Simulation summary

According to PBE+D3(BJ), ZrSe2 (P-3m1) (-1.5% uniaxial strain along [11-20]) has an atomic volume of 24.0 Å³/atom.

At the PBE+D4 level, CaCuOTe (Pmmm) shows an atomic volume of 22.5 Å³/atom.

At the RPBE level, hexagonal Cu3Sn (P-6m2, #187) shows an atomic volume of 16.5 Å³/atom. As measured, Cu3Sn (Cmcm) has a volume of 14.29 Å³/atom (293 K, diffraction).

According to PET-OMAD-S (machine-learned potential), monoclinic MgScGaSnN4 (Pm, #6) (biaxially strained by +3.6% in the (100) plane) has an atomic volume of 13.7 Å³/atom.

At the DFT (PBEsol) level, monoclinic scandium tantalate (P21/c, #14) shows an atomic volume of 11.8 Å³/atom.

At the DFT (LDA) level, hexagonal ordered W0.5Mo0.5Te2 (P-6m2, #187) (biaxially strained by -1.5% in the (0001) plane) shows an atomic volume of 23.6 Å³/atom.

According to DFT (r2SCAN), monoclinic Ge3C (C2/m, #12) has an atomic volume of 16.8 Å³/atom.

At the DFT (PBE) level, orthorhombic Sc2Cr9IrPt2 (Cmcm, #63) shows an atomic volume of 14.4 Å³/atom.

According to PET-OMat-S+D3(BJ) (machine-learned potential), PbZrO3 (Cmcm) has an atomic volume of 14.2 Å³/atom. When PbZrO3 (Pbam) is measured, the volume is 14.25 Å³/atom (300 K, diffraction).

According to PET-MAD-S 1.6 (machine-learned potential), hexagonal ZrNiAl (P-62m, #189) (biaxially strained by +2% in the (11-20) plane) has an atomic volume of 16.3 Å³/atom.

At the DFT (LDA) level, rhombohedral FeZnTe2 (R3m, #160) (remark: not the ground state) shows an atomic volume of 25.7 Å³/atom.

According to r2SCAN+rVV10, osarsite (OsAsS) (P21/c) has an atomic volume of 16.3 Å³/atom.